Simulation summary

CaMn2P2 [P21/m, no. 11]; DFT (r2SCAN); net magnetic moment: 1.50 μB/atom
kesterite Ag2ZnSnTe4; DFT (r2SCAN); lattice constant a: 6.429 Å; lattice constant c: 12.46 Å; density: 5.869 g/cm³; mean distance to the nearest neighbour: 2.704 Å
GaBNSb [P3m1, no. 156]; hybrid DFT (HSE06); density of states within about 0.2 eV of the Fermi level: 0.091 states/eV per atom
BeZn2S3 [Imm2, no. 44]; DFT (LDA); volume: 16.9 Å³/atom
InSb2O4Br [P4/mmm, no. 123]; DFT-PBEsol; transverse speed of sound in a polycrystal: 2.514 km/s; elastic Debye temperature: 334.8 K
ScSi2NbO8 [I-4m2, no. 119]; DFT (r2SCAN); density: 4.293 g/cm³; mean distance to the nearest neighbour: 1.697 Å; lattice constant a: 6.491 Å; lattice constant c: 5.913 Å; mean distance from the Sc site to its 8 nearest neighbours: 2.194 Å
CdHgZn2Se4 [Cm], +1% uniaxial strain along [100]; DFT-PBEsol (remark: without LO-TO splitting); highest zone-center phonon frequency: 210 cm-1
NiPtPd8Bi2 [C2/m]; vdW-DF3-opt2; calculated band gap: 0.00 eV
CuNiSn [P42/mmc, no. 131]; AM05; density of states within about 0.2 eV of the Fermi level: 0.430 states/eV per atom
RbLiZnF6 [P312, no. 149], uniaxial strain ∥ [0001]: +1.5%, transverse dimensions constant; DFT-PBEsol; calculated band gap: 0.00 eV
K2NaI2Br [Immm, no. 71]; vdW-DF (remark: doubtful); hole mass (harmonic mean over directions): 1.250 m_e
NiAs-type PtSn [P63/mmc, no. 194]; DFT (r2SCAN); lowest optical phonon at the zone centre (negative if imaginary): 74.39 cm⁻¹
MgZnSe2 [R-3m, no. 166], +2% biaxial strain parallel to (0001); DFT-PBEsol; lowest optical phonon at the zone centre (negative if imaginary): 36.23 cm⁻¹
AlB2-type VB2, under uniaxial strain of -1.5% in the [0001] direction; MACE-MPA-0 (machine-learned potential) (remark: without LO-TO splitting); highest zone-center phonon frequency: 881 cm-1
Al4PAs3 [R3m, no. 160], at 2 gigapascals; GW (G0W0@r²SCAN); calculated smallest direct gap: 3.021 eV
BaSiSe3 [C2/m, no. 12]; DFT-PBEsol; calculated band gap: 2.02 eV
VP [I41md, no. 109], in the WP lattice; vdW-DF-cx; calculated band gap: 0.00 eV
In5Al2P4As3 [R3m], +1.6% biaxial strain in the (0001) plane; r²SCAN+D4; energy relative to the unstrained cell: 5.767 meV/atom; mean in-plane stress, positive in tension: 2.256 GPa
Mg2RuSn [P63/mmc]; DFT (r2SCAN); density: 5.774 g/cm³; mean distance to the nearest neighbour: 2.720 Å; lattice constant a: 4.544 Å; lattice constant c: 8.631 Å; mean distance from the Sn site to its 3 nearest neighbours: 2.624 Å
Mg2Si [Fm-3m, no. 225], +3% biaxial strain parallel to (110); B3LYP; calculated band gap: 0.99 eV; vs lab value: unstrained Mg2Si (Fm-3m): band gap = 0.77 eV (extrapolated to 0 K)
HfCoNiSi3 [R3m], -1% biaxial strain in the (0001) plane; DFT (r2SCAN); strain normal to the (0001) plane: 0.901 %
CsRbCd2As2 [P4mm, no. 99]; DFT (LDA); calculated band gap: 0.00 eV
LiTiNO [Pmmn, no. 59]; MACE-MPA-0+D3(BJ) (machine-learned potential) (remark: without LO-TO splitting); highest zone-center phonon frequency: 593 cm-1
FeC2N2S2 [C2/m, no. 12], uniaxial strain ∥ [100]: +1.5%, transverse dimensions constant; BEEF-vdW (remark: not the ground state); calculated band gap: 0.00 eV; vs lab value: unstrained FeC2N2S2 (C2/m): band gap = 3.2 eV (powder, diffuse reflectance)